Computed values

Ta2O5 (space group Cmmm), +0.8% biaxial strain in the (001) plane; PET-OMAD-S (machine-learned potential); mean atomic volume 14.0 Å³ per atom [experiment: unstrained Ta2O5 (Pmmm): volume 12.73 Å³/atom (diffraction)]